Simulation summary

Formula & Symmetry & System & Method & Remark & Refractive index & Birefringence magnitude & observed \\
\hline
hexagonal yttrium indium oxide & P6$_3$cm & - & revPBE & of the electrons alone, at long wavelengths & 2.11 & 0.0495 & - \\
cubic strontium aluminum niobate & Fm-3m & - & r2SCAN0 & of the electrons alone, at long wavelengths & 1.96 & 0.000 & - \\
cubic perovskite potassium trifluorozincate & - & - & r2SCAN0 & of the electrons alone, at long wavelengths & 1.46 & 0.000 & refractive index = 1.53 (at 589 nm) \\
chalcopyrite cadmium silicon arsenide & - & geometry from r2SCAN plus rVV10 nonlocal correlation & r²SCAN & of the electrons alone, at long wavelengths & 3.36 & 0.0164 & - \\
triclinic silver molybdenum oxide (Ag$_6$Mo$_{10}$O$_{33}$) & P-1 & - & revPBE+D3 & D3 may have made this false; of the electrons alone, at long wavelengths & 2.28 & 0.226 & - \\
cubic perovskite rubidium manganese trifluoride & - & - & GGA-PBE & of the electrons alone, at long wavelengths & 1.63 & 0.000 & refractive index = 1.478 (at 589 nm) \\
Sr3Ga3TaSi2O14 & P321 & on the r2SCAN+D4 structure & r²SCAN & of the electrons alone, at long wavelengths & 1.80 & 0.0595 & - \\
paraelectric SbSI & Pnma & - & r2SCAN+D3 & of the electrons alone, at long wavelengths & 2.99 & 0.959 & SbSI (phase not stated): refractive index = 2.7 (least principal value) \\
trigonal barium magnesium tantalate & P-3m1 & - & revPBE & of the electrons alone, at long wavelengths & 2.12 & 0.0302 & - \\
orthorhombic calcium gallate & Pna2$_1$ & - & r2SCAN+D3 & of the electrons alone, at long wavelengths & 1.82 & 0.0439 & CaGa2O4 (phase not stated): refractive index = 1.778 (at 589 nm, greatest principal value) \\
wurtzite beryllia & - & - & PBE0 & of the electrons alone, at long wavelengths & 1.71 & 0.0160 & refractive index = 1.72 (hexagonal, at 589 nm), size of the birefringence = 0.015 (bromellite, at 589 nm) \\
chalcopyrite cadmium germanium phosphide & I-42d & - & GGA-PBEsol & of the electrons alone, at long wavelengths & 3.59 & 0.0504 & refractive index = 3.15 (chalcopyrite, at 10600 nm), size of the birefringence = 0.0135 (at 2100 nm, optically positive, prism) \\
rock-salt RbCl & Fm-3m & - & HSE & of the electrons alone, at long wavelengths & 1.48 & 0.000 & refractive index = 1.472 (long-wavelength limit, n infinity) \\
orthorhombic YFeO3 & Pnma & - & PBE+U & of the electrons alone, at long wavelengths & 2.51 & 0.0795 & size of the birefringence = 0.034 (single crystal, n_a - n_b, light along c, wavelengths 1100-1800 nm; later compensator data somewhat smaller, polarization rotation spectrum) \\
scheelite-type potassium periodate & - & r2SCAN-D4 optimized structure & r²SCAN & of the electrons alone, at long wavelengths & 1.64 & 0.0331 & refractive index = 1.6205 (tetragonal, at 589 nm) \\
K2NiF4-type strontium orthotitanate & - & - & B3LYP & of the electrons alone, at long wavelengths & 2.06 & 0.0373 & - \\
CdCl2-type NiCl2 & R-3m & - & GGA-PBEsol & of the electrons alone, at long wavelengths & 2.28 & 0.595 & - \\
BaTi5O11 & P21/c & - & B3LYP & of the electrons alone, at long wavelengths & 2.23 & 0.0640 & - \\
orthorhombic indium(I) iodide & Cmcm & - & r2SCAN+rVV10 & of the electrons alone, at long wavelengths & 3.03 & 0.270 & - \\
orthorhombic perovskite barium zirconium sulfide & - & - & HSEsol & of the electrons alone, at long wavelengths & 2.80 & 0.0240 & - \\
BGO (BGO) & - & - & PBE+D3 & of the electrons alone, at long wavelengths & 2.16 & 0.000 & refractive index = 2.15 (298 K) \\
monoclinic Li$_2$SO$_4$·H$_2$O & P2$_1$ & - & HSE & of the electrons alone, at long wavelengths & 1.46 & 0.0274 & refractive index = 1.4615 (monoclinic, at 589 nm, least principal value), size of the birefringence = 0.024 (single crystal, at 1064 nm) \\
brown phase BaNd$_2$CuO$_5$ & - & - & GGA-PBE & of the electrons alone, at long wavelengths & 2.37 & 0.135 & - \\
orthorhombic erbium orthoferrite & Pnma & - & revPBE & of the electrons alone, at long wavelengths & 3.23 & 0.185 & - \\